First-principles data

When beta-quartz GeO2 (P6222) is calculated with PBE+D3, the calculated band gap is 2.99 eV. In experiments on GeO2 (rutile, P42/mnm), the band gap is 4.6 eV. We ran HSE06@PBE on an atomically thin sheet of Sn2CO2 (+3% in-plane biaxial strain) and found that its calculated band gap is 2.07 eV. When orthorhombic Cu2SBr2 (Pmmm) is calculated with HSEsol, the calculated band gap is 0.00 eV. When monoclinic ZrSe3 (P21/m) (ε = +2% along [010], all other strain components zero) is calculated with rVV10, the calculated band gap is 0.52 eV. When unstrained ZrSe3 (P21/m) is measured, the band gap is 1.1 eV (single crystal, 295 K, optical absorption). When Hf4SSe7 (Cm) (+2.4% biaxial strain in the (100) plane) is calculated with PBE0@PBE, the calculated smallest direct gap is 1.952 eV. When rhombohedral ScBi2FeO6 (R3) is calculated with PET-OMat-S (machine-learned potential), the shear modulus (Hill average) is 48.40 GPa, the Young's modulus (Hill average) is 125.6 GPa, the elastic constant C11 is 205.8 GPa, the elastic constant C12 is 104.9 GPa, the elastic constant C13 is 50.50 GPa and the elastic constant C33 is 141.0 GPa. We ran rigid-ion Morse (force field) on cuprite Cu2O ([111] axis strained uniaxially by +1%) and found that its lowest optical phonon at the zone centre (negative if imaginary) is -30.32 cm⁻¹. We ran DFT-r2SCAN on defect chalcopyrite ZnGa2S4 ((001)-plane biaxial strain: -2%) and found that its strain normal to the (001) plane is 1.908 %. When Mg3ZnO4 (P4/mmm) is calculated with DFT-PBE, the density is 4.298 g/cm³, the mean distance to the nearest neighbour is 2.126 Å, the lattice constant a is 3.024 Å, the lattice constant c is 8.545 Å and the shortest distance from Zn to another atom is 2.139 Å. We ran DFT (LDA) on orthorhombic Co3Cu2 (Immm) and found that its net moment is 0.87 μB per atom. When rhombohedral ReSTe (R3m) is calculated with DFT (LDA), the density of states within about 0.2 eV of the Fermi level is 0.774 states/eV per atom and the mean Fermi velocity is 3.062 10⁵ m/s. When orthorhombic VRu2IrO8 (Cmm2) is calculated with PET-OMat-S (machine-learned potential) (remark: without LO-TO splitting), the top optical phonon is 665 cm⁻¹.